First-principles data

When barium molybdenum telluride (BaMo6Te8) (space group R-3, rhombohedral) is calculated with r²SCAN+rVV10, the Vzz(Ba) is -6.35 ×10²¹ V/m², the ηQ(Ba) is 0.00, the magnitude of CQ(Ba) is 36.2 MHz, the highest Ba NQR frequency is 18.1 MHz, the Vzz(Mo) is -3.43 ×10²¹ V/m² and the ηQ(Mo) is 0.65.

We ran r2SCAN on Zr4RhIr2 (space group R-3m) and found that its Zr 4d orbital occupancy per atom is 2.9, its centre of gravity of the occupied Zr 4d states with respect to the Fermi energy is -2.90 eV, its Rh 4d orbital occupancy per atom is 8.3, its centre of gravity of the occupied Rh 4d states with respect to the Fermi energy is -3.30 eV, its Ir 5d orbital occupancy per atom is 7.9 and its centre of gravity of the occupied Ir 5d states with respect to the Fermi energy is -3.78 eV.

When La3ZnO (space group Imma) is calculated with r²SCAN+rVV10, the mean atoms-in-molecules (AIM) charge on La is 1.03 e, the mean atoms-in-molecules (AIM) charge on Zn is -1.61 e and the mean atoms-in-molecules (AIM) charge on O is -1.47 e.

We ran r2SCAN on CoCu2Al8 (space group C2/m) and found that its hyperbolic window width is 0.00 eV and its ⟨ε2^inter⟩ (800–2500 nm) is 62.

When intermetallic Y4PdSn3 (space group Pmm2, orthorhombic) is calculated with r2SCAN, the reflectance at 450 nm is 41 %, the reflectance at 550 nm is 41 %, the reflectance at 633 nm is 46 % and the reflectance at 650 nm is 47 %.

When B4Li6O9 (space group P21/c, monoclinic) is calculated with r2SCAN, the electron effective mass at 2° from the a axis is 0.43 m_e, the electron effective mass along the b axis is 0.76 m_e and the electron effective mass at 2° from c* is 1.1 m_e.

When intermetallic MnPtAl (space group P63/mmc, hexagonal) is calculated with r2SCAN, the normalized volume derivative of the magnetic moment, (V/M)(dM/dV) is 0.39 and the modulus of hydrostatic compression is 151 GPa.

We ran r2SCAN on cerium nickel germanide (CeNi9Ge4) (space group I4/mcm, tetragonal) and found that its Ce 5d orbital occupancy per atom is 2.3, its centre of gravity of the occupied Ce 5d states with respect to the Fermi energy is -3.03 eV, its Ce 4f orbital occupancy per atom is 1.2, its centre of gravity of the occupied Ce 4f states with respect to the Fermi energy is -0.40 eV, its Ni 3d orbital occupancy per atom is 8.9 and its centre of gravity of the occupied Ni 3d states with respect to the Fermi energy is -2.06 eV.

When intermetallic DyNiZn (space group P-62m, hexagonal) is calculated with r2SCAN, the Dy 5d orbital occupancy per atom is 2.5, the centre of gravity of the occupied Dy 5d states with respect to the Fermi energy is -2.28 eV, the Ni 3d orbital occupancy per atom is 9.0, the centre of gravity of the occupied Ni 3d states with respect to the Fermi energy is -1.84 eV, the Zn 3d orbital occupancy per atom is 9.9 and the centre of gravity of the occupied Zn 3d states with respect to the Fermi energy is -7.25 eV.

When intermetallic Pd3AgGa2 (space group P4/mmm, tetragonal) is calculated with r2SCAN (remark: metallic, and in good metals electrons carry most of the heat), the B/G ratio is 3.48, the longitudinal wave speed cL is 4.40 km/s, the transverse wave speed cT is 2.01 km/s, the average elastic wave velocity vm is 2.26 km/s, the Debye temp. is 273 K and the κph,min is 0.77 W/(m·K).

When Hf2CoAl8 (space group P4/mmm) is calculated with r2SCAN, the mean Bader basin volume V_Bader of Hf is 16.6 Å^3, the mean Bader basin volume V_Bader of Co is 29.9 Å^3 and the mean Bader basin volume V_Bader of Al is 14.3 Å^3.

Measurements on Fe2OTi4 (Fd-3m) find a volume of 12.82 Å³/atom (diffraction). When η-phase Fe2OTi4 is calculated with r2SCAN, the average volume per atom is 12.9 Å³/atom.

We ran r2SCAN on Ca2Cl2F5Rb3 (space group I4/mmm, tetragonal) and found that its ΔE(VB1–VB2) is 0.00 eV.

We ran r2SCAN on palladium gold fluoride (PdAu3F9) (space group Cc, monoclinic) and found that its calculated VBM–CBM gap is 0.00 eV.

We ran r2SCAN on cerium ruthenium boride (CeRu2B2) (space group Fddd, orthorhombic) and found that its formation energy is -0.60 eV atom⁻¹.

When Am2O5Ra3Te (space group Pmmm, orthorhombic) is calculated with r2SCAN, the formation energy is -2.77 eV atom⁻¹.

When titanium iridium phosphide (TiIrP) (space group Pnma, orthorhombic) is calculated with r2SCAN, the electronic density of states N(EF) with SO coupling is 0.20 per eV per atom and the cohesive energy with SOC is 5.93 eV atom⁻¹.

We ran r²SCAN+rVV10 shifted to the HSE06 gap on C5H4CuN3O (space group Pnma) and found that its calculated excess of the optical onset over the energy gap is 0.05 eV, its direct absorption onset at α = 10 μm⁻¹ is 2.33 eV, its α_direct at λ = 589 nm is 0.00 per μm and its ideal solar cell efficiency for a 0.5 μm thick absorber with direct absorption only is 17.8 %.

We ran r2SCAN on calcium nickel carbide (Ca2Ni5C3) (space group P4/mbm, tetragonal) and found that its Re εr at 633 nm wavelength is -5.4 and its imaginary part of the relative permittivity at 633 nm is 13.

When samarium cobalt germanide (SmCoGe2) (space group Cmcm, orthorhombic) is calculated with r2SCAN, the Sm 5d orbital occupancy per atom is 2.2, the centre of gravity of the occupied Sm 5d states with respect to the Fermi energy is -2.70 eV, the Co 3d orbital occupancy per atom is 8.0, the centre of gravity of the occupied Co 3d states with respect to the Fermi energy is -1.53 eV, the Ge 4s orbital occupancy per atom is 1.4 and the centre of gravity of the occupied Ge 4s states with respect to the Fermi energy is -9.01 eV.

When ordered Rb0.5K1.5ZnH4 (space group P-3m1, trigonal) is calculated with r2SCAN, the convex hull distance ΔE_hull is 53 meV per atom, the cohesive energy is 2.05 eV atom⁻¹ and the mass density is 2.16 g/cc.

When intermetallic Zr3Pd3In2Al (space group Amm2, orthorhombic) is calculated with r2SCAN, the elastic constant C44 is 67.0 GPa, the elastic constant C55 is 79.0 GPa and the elastic constant C66 is 79.5 GPa.

We ran r²SCAN+rVV10 on AsBa2GaTe5 (space group Pnma, orthorhombic) and found that its Ba 5p orbital occupancy per atom is 6.0, its barium 5p band centre (filled states only, valence band top at zero) is -12.82 eV, its Ga 4s orbital occupancy per atom is 1.1, its gallium 4s band centre (filled states only, valence band top at zero) is -6.67 eV, its Ga 4p orbital occupancy per atom is 2.0 and its gallium 4p band centre (filled states only, valence band top at zero) is -4.47 eV.

When intermetallic NiPd3 (space group Pmm2, orthorhombic) is calculated with r2SCAN, the mass density is 11.1 g/cc.